Simulation summary

Task: estimate the r2SCAN+SOC result for L12 Pt3Ag (Pm-3m, No. 221).
Answer: V/N 15.6 Å^3/atom
In experiments on it, the volume is 14.83 Å³/atom (diffraction).

Task: estimate the r2SCAN meta-GGA result for columbium (Nb) (P63/mmc, No. 194).
Answer: V/N 18.7 Å^3/atom
Experimentally, Nb (Im-3m) has a volume of 18.07 Å³/atom (diffraction).

Task: estimate the r2SCAN meta-GGA result for Ti2TaCrN3 (C2/m, No. 12).
Answer: V/N 10.7 Å^3/atom

Q: What does DFT (PBEsol) give for Hf2ZnIn (P4/mmm)?
A: The V/N is 19.0 Å^3/atom.

Task: estimate the r2SCAN+D3(BJ) result for Al4SeS5 (Cm, No. 8).
Answer: V/N 20.0 Å^3/atom

Q: What does PET-OMat-S (machine-learned potential) give for TiCoGe (Cmc21, No. 36)?
A: The V/N is 14.1 Å^3/atom.

Q: What does r2SCAN meta-GGA give for Hf2NbMoC4 (R3m, No. 160)?
A: The V/N is 11.6 Å^3/atom.

Task: estimate the DFT (PBEsol) result for Zr4NiGa (P4/mcc, No. 124).
Answer: V/N 18.8 Å^3/atom